DFT results

compound, symmetry, system, functional, result, experimental value
C10H2CuF12O4, P-1, pressurized to 4 GPa, DD-r2SCANH, magnetization M 0.03 μB/atom, -
magnesium scandium selenide, I-4, -, LAK, m_h* (harmonic average over directions) 3.425 m₀, -
tetragonal silver indium disulfide, -, uniaxially strained by -1% along [110], HSE06, atomic volume 24.7 Å^3/atom, unstrained AgInS2 (I-42d): volume 24.16 Å³/atom (diffraction)
BeZn4Se5, I-4, using the BeCd4Se5 cell parameters, GLLB-SC, electron effective mass m* 0.12 m₀, -
Ba2CoPO6, Fm-3m, ferromagnetic (001) sheets with alternating magnetization, r2SCAN, atomic volume 12.3 Å^3/atom, -
TiMoS2Te2, P-6m2, using the ZrMoS2Te2 cell parameters, r2SCAN+rVV10, magnetization M 0.02 μB/atom, -
Cr2Te2ClI, Pmm2, -, TM, DOS within ~0.2 eV of E_F 0.189 states/eV per atom; DOS spin polarization near E_F 71.34 %; largest local spin magnetic moment μ_spin 3.129 μ_B, -
MgCd3STe3, R3m, -, r2SCAN, unit-cell edge length a 4.501 angstrom; unit cell dimension c 44.11 angstrom; calculated density 4.997 g/cc; average distance from each atom to its closest neighbor 2.712 angstrom, -